DFT results

| crystal | space group | functional | volume [A^3/atom] | observed |
|---|---|---|---|---|
| KCa2Ta3O10 | P21/c | r2SCAN | 14 | - |
| AsGe8Sb3Te4Zr8 | Pm, monoclinic | r2SCAN | 21 | - |
| Be3(PO4)2 (beryllium phosphate) | C2/c, monoclinic | HSE06 | 10 | - |
| BCPSi | Pmm2, orthorhombic | r2SCAN+rVV10 | 11 | - |
| Gd2Si2O7 (gadolinium pyrosilicate) | Pnma, orthorhombic | r2SCAN+rVV10 | 13 | Gd2Si2O7 (P-1): volume = 12.29 Å³/atom (diffraction) |
| Cu5Sb2Sn6 | R-3m, rhombohedral | r2SCAN+rVV10 | 21 | - |
| Ca3Lu4O9 | C2/m, monoclinic | r2SCAN | 13 | - |
| Ba2CuSi | R3m | r2SCAN+rVV10 | 36 | - |